trigonal Sr3SSe2 in P-3m1, trigonal, pressurized to 1 GPa / WC / theoretical Eg^dir: 2.647 eV
tetragonal LaRuCoB2 in I-4m2, tetragonal / SevenNet-l3i5 (machine-learned potential) / V/N: 14 Å³/atom
tetragonal Mg6AgGa in I4/mmm, tetragonal / HSE06 / theoretical bandgap: 0.0 eV
tetragonal Al3BN2P2 in P-4m2, tetragonal, pressurized to 8 GPa / PBEsol / V/N: 12 Å³/atom
hexagonal Ca2Cu2SbAs in P-6m2, hexagonal / HSE06 (remark: doubtful) / theoretical bandgap: 0.4 eV
bixbyite In2O3 in Ia-3 / r²SCAN+D4 / one-third of the trace of the high-frequency dielectric tensor: 4.318 / direction-averaged n(0): 2.078 / ne − no: 0.000; vs lab value: electronic permittivity = 4.5, refractive index = 2.08 (cubic, Tl2O3 type, at 589.3 nm)
trigonal Sn3SSe3Te2 in P3m1, trigonal / r²SCAN+D3(BJ) / crystal density: 5.859 g/cm³ / mean distance to the closest neighbouring atom: 2.750 Å / a-axis length: 3.886 Å / lattice parameter c: 19.07 Å / average of the 6 shortest interatomic distances from the Sn site: 2.772 Å
Ba2SrSiO5 in I4/mcm / SG4 (remark: doubtful: it includes the strain energy of another functional's geometry) / ΔE_mix vs. I4/mcm Ba3SiO5 and I4/mcm Sr3SiO5: 50.49 meV atom⁻¹
rhombohedral CsKSe in R-3m, rhombohedral / PBEsol / lowest optical-branch frequency at the BZ center (negative for an imaginary mode): 38.70 cm-1 / one-third of the trace of the high-frequency dielectric tensor: 3.558 / direction-averaged n(0): 1.886 / ne − no: -0.019
tetragonal CoRhSi4 in P4/mmm, tetragonal / r2SCAN / bulk modulus B: 190 GPa
hexagonal HfMoSe2Te2 in P-6m2, hexagonal / rVV10+SOC / theoretical bandgap: 0.0 eV
tetragonal CaMg2Cd2 in I4/mmm, tetragonal / HSE12s / lowest optical-branch frequency at the BZ center (negative for an imaginary mode): 70.61 cm-1
rhombohedral Ge5SSe2Te2 in R3m, rhombohedral, +2% equibiaxial strain in (0001) / r2SCAN / theoretical Eg^dir: 0.729 eV
tetragonal BaSrSn2N4 in I-4, tetragonal, -1% axial strain in the [110] direction / r2SCAN / lowest optical-branch frequency at the BZ center (negative for an imaginary mode): 105.7 cm-1 / one-third of the trace of the high-frequency dielectric tensor: 6.050 / direction-averaged n(0): 2.460
monoclinic Sn2STe in Cm, monoclinic / TASK (remark: doubtful: the gap is so narrow that the bands may be crossed or inverted) / theoretical bandgap: 0.1 eV
hR24-WB3 / PBEsol / lowest optical-branch frequency at the BZ center (negative for an imaginary mode): 190.5 cm-1
rhombohedral Li3LuBr6 in R3, rhombohedral / PBEsol+D3 / formation enthalpy: -2.0 eV atom⁻¹
monoclinic V3Ru2Ir in C2/m, monoclinic, constrained to the V3Co2Ir lattice / HSE06 / density of states N(E) averaged over approximately EF ± 0.2 eV: 0.821 states/eV per atom
triclinic Hf2Se4IBr3 in P1, triclinic / r²SCAN+D3(BJ) / average distance d_avg from Br to the 2 nearest atoms: 2.762 Å
tetragonal MgZn2O3 in I4/mmm, tetragonal, pressurized to 1.5 GPa / r2SCAN / (V − V0)/V0: -0.797 %
α-CuGaO2, pressurized to 7.5 GPa / HSE06 / theoretical Eg^dir: 3.947 eV; vs lab value: CuGaO2 (Pna21) at ambient pressure: band gap = 1.47 eV (powder, diffuse reflectance absorption edge)
trigonal RbPbTlBr6 in P312, trigonal, under biaxial strain of +1.5% in the (11-20) plane, other dimensions fixed / PBEsol / theoretical Eg^dir: 1.651 eV
tetragonal Rb2AsCl5 in I4mm, tetragonal / r2SCAN / crystal density: 2.802 g/cm³ / mean distance to the closest neighbouring atom: 2.665 Å / a-axis length: 7.506 Å / lattice parameter c: 8.901 Å / mean first-shell distance at the Cl site: 2.439 Å
orthorhombic SrRhZn in Imma, orthorhombic / r2SCAN / a-axis length: 5.490 Å / b: 5.812 Å / lattice parameter c: 7.383 Å / crystal density: 7.216 g/cm³ / mean distance to the closest neighbouring atom: 2.833 Å